We ran an index that was given by hand on CuV2O6 (P-1) (gap: HSE06, wavelength: 193, period: 100, width: 30, height: 150) (remark: with an index that was given by hand) and found that its wire grid polarizer contrast ratio at 193 nm is 31.0 dB, its pass-axis transmittance of the wire grid at 193 nm is 27 %, its refractive index n of the film at 193 nm is 2.13 and its imaginary part of the film's refractive index at 193 nm is 1.53. When Tc3Fe13 intermetallic (Amm2) is calculated with r2SCAN meta-GGA, the average volume per atom is 12 Å³/atom. When WNCl3 (P-1) is calculated with HSE06+D3, the formation energy is -0.8 eV atom⁻¹. Experimentally, PrTl3 (Pm-3m) has a volume of 26.83 Å³/atom (diffraction). When PrTl3 intermetallic (Pm-3m) is calculated with r2SCAN meta-GGA, the average volume per atom is 28 Å³/atom. We ran perturbation theory (r2SCAN) on the copper gold sulfide CuAuS (Cmcm) and found that its optical dielectric constant (AMSET input) is 10.0. In experiments on HfRh3 (Pm-3m), the volume is 14.96 Å³/atom (diffraction). When L12 HfRh3 is calculated with r2SCAN meta-GGA, the average volume per atom is 15 Å³/atom. When Ho3Pd4Ge4 (Immm) is calculated with r2SCAN meta-GGA (remark: 4f moments left out), the net magnetic moment μ is 0.0 μB/atom. We ran strained cells' stresses (r2SCAN+rVV10) on the bismuth indium selenide BiInSe3 (P21/m) and found that its P-wave modulus (AMSET input) is 64 GPa. We ran r2SCAN meta-GGA on TiAuGa2 intermetallic (P4/mmm) and found that its formation energy is -0.4 eV atom⁻¹. When Zn3MoN4 (Pmn21) is calculated with r2SCAN meta-GGA, the computed minimum direct energy gap is 2.73 eV. We ran r2SCAN disordered spins on the zinc vanadium oxide Zn2VO4 (Imma) (transition: Néel) and found that its Néel temperature in the mean-field approximation from disordered local moments is 88 K. When BeZnSi2P4 (I-4) is calculated with HSE06 hybrid DFT, the HSE06 hole complexity factor is 2.5, the smallest eigenvalue of the HSE06 hole effective mass tensor is 0.52 m0, the HSE06 hole effective mass along the heaviest direction is 0.54 m0, the smallest HSE06 direct gap between the top two valence bands near the band edge is 0.02 eV, the assured HSE06 complexity factor for holes is 2.5 and the assured hole DOS mass mdh calculated with the HSE06 hybrid functional is 0.96 m0. We ran HSE06 hybrid DFT on the potassium silver niobium sulfide K2AgNbS4 (Fddd) and found that its computed minimum direct energy gap is 3.07 eV. Measurements on Y2O3 (cubic, Ia-3) find a formation enthalpy of -455.4 kcal/mol (298 K). When Gd2S3-type Y2O3 is calculated with r2SCAN meta-GGA, the formation energy is -3.8 eV atom⁻¹. When the lanthanum bismuth oxide La2Bi2O7 (Fd-3m) is calculated with r2SCAN meta-GGA, the energy width ΔE of the transparent range above the lowest plasmon resonance is 1.41 eV, the spectral width of the hyperbolic region is 0.00 eV, the CIE 1976 a,b chroma is 12, the lightness index L* is 51, the a* value is -12 and the colour coordinate b* is 3. When LuScO3 (cubic sesquioxide, Ia-3) is measured, the thermal conductivity is 3.9 W/(m K) (single crystal, undoped). When the lutetium scandium oxide LuScO3 (P63cm) is calculated with r2SCAN meta-GGA, the κph,a (300 K, r2SCAN BTE) is 9.50 W/(m·K), the lattice thermal cond. κ_latt ∥ b (T = 300 K, r2SCAN, Boltzmann eq.) is 9.50 W/(m·K), the κph ∥ c (300 K, BTE, r2SCAN) is 8.13 W/(m·K), the phonon mean free path at 50% cumulative lattice thermal conductivity at 300 K (BTE, r2SCAN) is 73.0 nm, the isotope-pure κph at T = 300 K, averaged over directions (BTE, r2SCAN) is 9.09 W/(m·K) and the proportion of heat-carrying phonon scattering due to four-phonon interactions in an r2SCAN BTE calculation at 300 K is 6.4 %. We ran r2SCAN meta-GGA on Ti5Ni3 intermetallic (Cmcm) and found that its formation energy is -0.3 eV atom⁻¹. We ran r2SCAN meta-GGA on the (111) surface of BiMg2O2(PO4) (Pnma) (remark: perhaps lowered by a distortion) and found that its γ_surf is 1.0 J m⁻². When Na4Au3Ga (I4/mcm) is calculated with r2SCAN meta-GGA, the formation energy is -0.3 eV atom⁻¹. We ran perturbation theory (r2SCAN) on CsK(ClO4)2 (R-3m) and found that its optical dielectric constant (AMSET input) is 2.2. We ran r2SCAN+rVV10 on the (102) surface of MgBeSn2As4 (I-4) and found that its γ_surf is 0.9 J m⁻². We ran r2SCAN meta-GGA on the (010) surface of barium titanium oxide Ba3Ti2O7 (Fmm2) and found that its IP is 3.4 eV. We ran r2SCAN meta-GGA on LiCa3Ni (P21/m) and found that its calculated density is 2.04 g/cm³, its signed distance to the hull of all other phases (positive above) is 34 meV/atom, its cohesive energy Ec is 2.52 eV atom⁻¹ and its Fermi-level density of states is 0.72 per eV per atom. When Ca4Bi2O9 (P-3c1) is calculated with DD-r2SCANH with spin-orbit coupling, the computed band gap is 4.2 eV.